{"formula": "orthorhombic ordered Mg0.75Zn0.25O", "sg": "No. 65", "xc": "r²SCAN", "atomic volume [Å^3/atom]": 9}
{"formula": "cubic CO2 (carbon dioxide)", "sg": "No. 205", "xc": "vdW-DF-cx", "atomic volume [Å^3/atom]": 14, "measured": "volume 14.82 Å³/atom (150 K, diffraction)"}